DFT results

HSE06@PBE run on Li₆O₂BrCl (#123), 1 + 1 superlattice finished: theoretical band gap = 6.22 eV
PBEsol run on TaGeSi (Fdd2) finished: theoretical band gap = 0.00 eV; vs measured: TaGeSi (phase not stated): band gap = 0 eV (metallic, no gap)
PW91 run on AlGa₃P₂SbAs (#8), 3 + 3 superlattice finished: theoretical band gap = 0.26 eV
PBE run on PbMgSe2 (P63mc) finished: theoretical band gap = 1.28 eV
PBE run on MoReW₂Se₈ (#187), 2 + 2 superlattice finished: theoretical band gap = 0.00 eV
LAK run on SnPdCuAg (#31) finished: theoretical band gap = 0.00 eV
r²SCAN+D3(BJ) run on CdZnMg₄As₄ (#115), 1 + 1 superlattice finished: theoretical band gap = 0.00 eV
PW91 run on CdZnAsI (R3m) finished: theoretical band gap = 0.00 eV
GW (G0W0 from PBE) run on Zr₂S₃Te (#5) finished: theoretical band gap = 2.41 eV
LDA run on NiPdSiGe (#4), 2 + 2 superlattice finished: theoretical band gap = 0.00 eV
HSE06@PBE run on WSe₂, nanosheet, two layers, parallel, Se over a hollow finished: theoretical band gap = 1.89 eV
HSE06@PBE run on GaAlP₂O₈ (#5), 2 + 2 superlattice finished: theoretical band gap = 7.00 eV
LDA run on BiInPBr, nanosheet finished: theoretical band gap = 0.00 eV
HSE03 run on InTe, nanosheet, two layers, parallel, Te over Te finished: theoretical band gap = 1.70 eV
HSE06 run on WSeS (P-6m2), 2 + 2 superlattice finished: theoretical band gap = 1.27 eV; vs measured: WSeS (P3m1): optical gap = 1.9 eV (film, 1 layer, 0 K, photoluminescence)
r²SCAN run on Ga4SbPAs2 (Pm), 1 + 1 superlattice finished: theoretical band gap = 0.26 eV